Calculated properties

Compound & Symmetry & Functional & Theoretical Eg [eV] & measured \\
\hline
cesium telluride Cs2Te2 & Pbam & HSE06 & 1.8 & - \\
zinc-blende HgSe & F-43m & HSE06 & 0.0 & band gap = 0.0 eV (zero-gap material) \\
Sr2PdGa & R3m & r2SCAN+rVV10 & 0.0 & - \\
Li2BeGeS4 & I-42m & HSE06 & 3.0 & - \\
PtCrO4 & Cmmm & HSE06 & 0.2 & - \\
shirokshinite (F2KMg2NaO10Si4) & - & r2SCAN & 6.1 & - \\
Ag3Au3In & P63/m & r2SCAN & 0.0 & - \\
Zn2TeSe & R3m & HSE06 & 1.5 & ZnSe0.5Te0.5 (alloy, F-43m): band gap = 2.3 eV \\
palladium iridium oxide PdIrO4 & P2/m & r2SCAN & 0.0 & - \\
Ag & Fm-3m & r2SCAN & 0.0 & band gap = 0 eV (a metal, no gap) \\
AsCdP & I2_12_12_1 & HSE06 & 1.1 & - \\
Mn-Fe-Ga compound Mn2FeGa3 & Cmce & r2SCAN & 0.0 & - \\
magnesium niobium oxide Mg2Nb2O7 & P2_1/c & r2SCAN & 3.5 & - \\
double perovskite Ba2LuNbO6 & - & HSE06 & 4.5 & - \\
bismuth molybdenum oxide Bi6MoO12 & R-3 & HSE06 & 2.7 & - \\
scandium gallium oxide ScGaO3 & P6_3cm & GW (G0W0 from r2SCAN) & 5.5 & - \\